We ran r2SCAN on a (100) slab of Ba₂La₂MgTi₃O₁₂ [P1] and found that its surface energy is 1.21 J/m2.
When VB₃ [C2/m] is calculated with r2SCAN, the formation energy is -0.55 eV/atom.
When ZnInAsTe [R3m] is calculated with r2SCANh (remark: without LO-TO splitting), the highest zone-center phonon frequency is 228 cm-1.
We ran r2SCAN on a (101) slab of C₅N₄ [I-4] and found that its surface energy is 1.66 J/m2.
We ran PBEsol on Mg₂Ir₆B [Fm-3m] (wavelength: 633, thickness: 10) and found that its least plasma energy over polarisations is 4.43 eV, its ratio of the second-greatest to the greatest of the three principal plasma energies is 1, its reflectance at 633 nm is 65 %, its plasmonic quality −ε1/ε2 at 633 nm is 0.39, its lightness L* is 83 and its redness a* is -1.
We ran r2SCAN+D4 on the (0001) surface of Bi2SbTe3 [P-3m1] and found that its work function is 4.46 eV.
When Ti₃Si₂ [P4/mbm] is calculated with r2SCAN, the volume is 15.1 Å³/atom.
We ran r2SCAN on SrCu₅P₂ [Immm] and found that its shear modulus is 49 GPa and its Young's modulus is 128 GPa.
We ran Meep, on r2SCAN+rVV10 on 4H-niobium diselenide and found that its wire-grid extinction ratio at 365 nm is 17.8 dB and its wire-grid transmittance at 365 nm is 72 %.
When SrHfO3 [Pnma] is calculated with HSE06, the theoretical band gap is 5.87 eV. Experiment gives SrHfO3 (Pnma) a band gap of 6.1 eV (film, spectroscopic ellipsometry).
When Rb₃Ag₂F₆ [C2/c] is calculated with r2SCAN, the bulk modulus is 34 GPa.
When α-Ga₄GeO₈ is calculated with r2SCAN, the volume is 10.8 Å³/atom. In experiments on it, the volume is 10.84 Å³/atom (diffraction).
We ran r2SCAN on La₂SiN₃ [Cmce] and found that its density is 6.43 g/cm³.
We ran HSE06, of the electrons alone, at long wavelengths on Bi₄Ta₂O₁₁ [P-1] and found that its birefringence is 0.079 and its refractive index is 2.280.
When LuHgIn [P63mc] (gap: HSE06, wavelength: 365, period: 100, width: 30, height: 150) is calculated with PBEsol, with independent particles, the film's refractive index n at 365 nm is 2.47 and the film's extinction coefficient k at 365 nm is 3.59.
When ErCu₄Cd [F-43m] is calculated with r2SCAN, the volume is 15.0 Å³/atom. Measurements on it find a volume of 15.40 Å³/atom (diffraction).
We ran r2SCAN on magnesium metaphosphate [C2/c] and found that its lattice thermal conductivity along a at 300 K by the Boltzmann equation in r2SCAN is 5.70 W/(m K), its lattice thermal conductivity along b at 300 K by the Boltzmann equation in r2SCAN is 5.59 W/(m K), its lattice thermal conductivity along c at 300 K by the Boltzmann equation in r2SCAN is 13.27 W/(m K), its free path beyond which half of the heat is carried at 300 K by the Boltzmann equation in r2SCAN is 18.3 nm, its mean lattice thermal conductivity with one isotope of each element at 300 K by the Boltzmann equation in r2SCAN is 7.97 W/(m K) and its share of the heat-carrying phonons' scattering that is by four-phonon collisions at 300 K by the Boltzmann equation in r2SCAN is 16.1 %.
We ran r2SCAN, for the best-conducting or the mean polarisation on Pr2AgSi3 [P6/mmm] (remark: above a zero of ε1 at 0.79 eV that is too damped to count) and found that its energy of the lowest plasmon for the best-conducting or the mean polarisation is 14.12 eV.
We ran r2SCAN on CaPtCd2 [Pnma] and found that its bulk modulus is 74 GPa.
We ran r2SCAN+rVV10 on MgZn₂As₂ [P-3m1] and found that its formation energy is -0.43 eV/atom.
We ran the Boltzmann equation for a metal (on r2SCAN's electron-phonon coupling, with PBEsol's spin-orbit correction) on Ti2MoIr [Fm-3m] and found that its mean free path of electrons at 300 K in r2SCAN, with any correction for spin-orbit coupling is 5.5 nm, its phonon-limited resistivity at 300 K in r2SCAN, with any correction for spin-orbit coupling is 19.97 μΩ cm, its resistivity at 300 K of a square wire 8 nm wide in r2SCAN, with any correction for spin-orbit coupling is 31.8 μΩ cm, its Drude lifetime of the electrons at 300 K is 9.18 fs, its ratio of the highest to the lowest resistivity by direction in r2SCAN, with any correction for spin-orbit coupling is 1.00 and its phonon-limited resistivity at 300 K along the best direction in r2SCAN, with any correction for spin-orbit coupling is 19.97 μΩ cm.
When a (10-11) slab of chromium dinitride [P6₃/mmc] (NSP calculation) is calculated with r2SCAN, the surface energy is 2.73 J/m2.
We ran r2SCAN on Ir₅In₂Sn₅ [I4mm] and found that its volume is 19.9 Å³/atom.
When cubic rubidium manganese fluoride is calculated with r2SCAN+rVV10, the formation energy is -3.04 eV/atom.
We ran rev-vdW-DF2 on Cu2TiTe3 [C2/m] and found that its formation energy is -0.40 eV/atom.
When the (111) surface of sulvanite Cu3NbSe4 [P-43m] is calculated with r2SCAN (remark: may be polar), the surface energy is 0.65 J/m2.
We ran r2SCAN on a (312) slab of Fe₆RhSi [P4/mmm] and found that its surface energy is 2.36 J/m2.
When a (110) slab of MnFe₁₄Ga [Cmmm] is calculated with r2SCAN, the surface energy is 2.39 J/m2.
We ran phonons alone in r2SCAN, at 300 K on SrCoSi [P4/nmm] and found that its mean free path of electrons at 300 K in r2SCAN, with any correction for spin-orbit coupling is 13.1 nm and its phonon-limited resistivity at 300 K is 17.69 μΩ cm.
When a (211) slab of neodymium hexaboride [Pm-3m] is calculated with r2SCAN, the work function is 4.22 eV. In the lab, NdB6 (Pm-3m) shows a work function of 3.31 eV (thermionic).
When Hf₄N₃ [R-3m] is calculated with PBEsol, the bulk modulus is 237 GPa.
When CdGa4Sb4Se [R3m] is calculated with r2SCAN+rVV10, the volume is 28.4 Å³/atom.